Calculated properties

## RbKZrF$_6$ [P312, no. 149]
LDA results
remark: doubtful: it relaxed to a cell whose proportions differ from the given one's by over 8%
mean atomic volume: 18 Å^3/atom

## Ag$_2$CdSnSTe$_3$ [Cm, no. 8]
r2SCAN+rVV10 results
mean atomic volume: 31 Å^3/atom

## BeZn$_3$S$_2$Se$_2$ [Cmm2, no. 35], +1% biaxial strain in the (001) plane
PET-OMat-S (machine-learned potential) results
mean atomic volume: 20 Å^3/atom

## TiNiAl [P6$_3$/mmc, no. 194]
MACE-MPA-0 (machine-learned potential) results
mean atomic volume: 14 Å^3/atom

## HgZn$_2$CdSSe$_3$ [Cm, no. 8], +0.75% biaxial strain in the (001) plane
PBEsol results
mean atomic volume: 24 Å^3/atom

## Ag3PO4 [P-3m1], +1% uniaxial strain along [11-20]
HSE06 results
mean atomic volume: 15 Å^3/atom
measured: unstrained Ag3PO4 (P-43n): volume = 13.68 Å³/atom (diffraction)

## Ru$_2$Rh$_4$In$_5$Ga [I4mm, no. 107], +2% uniaxial strain along [110]
HSE06 results
mean atomic volume: 16 Å^3/atom

## powellite (calcium molybdate), +3% uniaxial strain along [110]
PBEsol results
mean atomic volume: 13 Å^3/atom
measured: unstrained CaMoO4 (I41/a): volume = 12.99 Å³/atom (298 K, diffraction)